DFT results

Cs2HOCl, (010) film, about 9 Å thick (on the ordered crystal's own axes) | DFT-HSE06 | calculated minimum direct band gap: 4.652 eV
rutile (titanium dioxide), (001) face, 4.4-Å-thick slab | DFT (LDA) | ionization potential (IP): 5.39 eV [experimental value: ionisation energy 7.36 eV (single crystal, (001) face, photoelectron spectroscopy)]